Simulation summary

ordered Sn0.25Si0.75O2 (Pmmm)
functional: PBEsol
theoretical lowest direct bandgap: 3.038 eV

orthorhombic MgSiN2
functional: PBE+D3(BJ)
theoretical lowest direct bandgap: 4.518 eV
measured: MgSiN2 (Pna21): smallest direct gap = 6.35 eV (film, optical transmittance)

Sb2SSeI2 (Pmn2_1), -2.4% [010] uniaxial strain
functional: PBE+D3(BJ)
theoretical lowest direct bandgap: 1.468 eV

ordered Ge0.125Si0.875C (P3m1), -2.25% [0001] uniaxial strain
functional: HSE06@PBE
theoretical lowest direct bandgap: 4.315 eV

tetragonal ZnF2, shear strain of +2.25% between the [001] and [100] directions
functional: PBEsol0
theoretical lowest direct bandgap: 6.694 eV
measured: unstrained ZnF2 (P42/mnm): band gap = 7.0 eV

β-MoSi2 (P6222), +2% biaxial strain in the (0001) plane
functional: HSEsol
theoretical lowest direct bandgap: 0.930 eV

Mg3ZnO4 (Pmmm)
functional: PBEsol
theoretical lowest direct bandgap: 3.420 eV

MgZnSi2O6 (R3)
functional: GW (G₀W₀@PBE)
theoretical lowest direct bandgap: 7.615 eV